| Compound | Symmetry | System | Theory | Remark | Maximum site-projected spin moment [μB] | experiment |
|---|---|---|---|---|---|---|
| La2TiFeO6 | P4/mmm | at 5 GPa | rVV10 | doubtful | 0.204 | - |
| MnTe | P63/mmc, no. 194 | - | DFT (r2SCAN) | - | 4.132 | ordered moment = 4.8 μB (hexagonal NiAs type, for Mn, neutron diffraction) |